First-principles data

According to LDA, L10 PtFe (P4/mmm) has a magnetic moment of 0.00 μB/atom. Experiment gives it a net moment of 1.7 μB/atom.
According to PBEsol, Ni2SnBi (P-6m2) (at 16 GPa) has a mean atomic volume of 16.0 Å³/atom.
According to rev-vdW-DF2, ordered PbSi₁.₅Ge₀.₅C₂ (R3m) has a density of 6.654 g/cm3, a mean distance to the closest neighbouring atom of 2.050 Å, a unit-cell edge length a of 3.215 Å, a length of lattice vector c of 51.78 Å and a first-shell ⟨d⟩ at the Pb site of 2.258 Å.
According to PBEsol, ZnMnTe₂ (Pmmm) (ε_biax = +2.25% in the (010) plane, all other strains zero) (remark: doubtful) has a strain energy of 9.038 meV/atom.
At the PET-OMat-S+D3(BJ) (machine-learned potential) level, marcasite-type RuSb₂ (ε_biax = +2% in the (001) plane, all other strains zero) shows a lowest zone-centre optic mode frequency (negative when imaginary) of 88.05 cm⁻¹.
At the PBEsol level, CoTiCu₂ (Pmmm) (keeping the CoNiCu₂ lattice) shows a mean distance to the closest neighbouring atom of 2.388 Å and a ⟨d⟩ from the Ti site to its 12 NNs of 2.510 Å.
At the PBEsol level, ordered Sn₁.₅Ge₁.₅N₄ (Pm) (remark: doubtful: it includes the strain energy of another functional's geometry) shows an E_f of 0.05 eV/atom.
According to LDA, AlSb (Cmcm) has a DOS near E_F (about ±0.2 eV) of 0.423 states/eV per atom and an average electron speed at the Fermi level of 7.188 10⁵ m/s.